{"formula": "GaCdTb", "sg": "P-62m", "xc": "r²SCAN", "volume [Å³ per atom]": 22.0}
{"formula": "V₂Cu₃O₈", "sg": "P2₁/c", "experiment": "volume 11.40 Å³/atom (diffraction)", "xc": "r2SCAN+U", "volume [Å³ per atom]": 11.5}